MgO3Sn2 in Pnma | a hybrid's calculation of manganese's light (HSE06 ΔSCF on r²SCAN+U's structure, scaled to measurement) | energy of Mn²⁺'s emission: 1.81 eV
NiO6Sr2U in P2_1/c | r²SCAN+U+rVV10 (remark: or more) | electron mass in the lightest direction: 50.00 mₑ | electron mass in the heaviest direction: 50 mₑ
AlCuSe4Zn2 in I-4, (110) face | r²SCAN (remark: may be polar) | surface energy: 0.54 J/m2
FeGe3Mn4 in P6_322 | r²SCAN | volume: 13.9 Å³/atom
AgHg2InS4 in Cm | HSE06+D3 | magnetic moment: 0.00 μB/atom
AgC16Si15 in Cm | r²SCAN | bulk modulus: 217 GPa
Co6Fe in I4/mmm | r²SCAN | volume: 11.1 Å³/atom
CaCu5-type Ni5Th, (10-10) face | r²SCAN | surface energy: 2.10 J/m2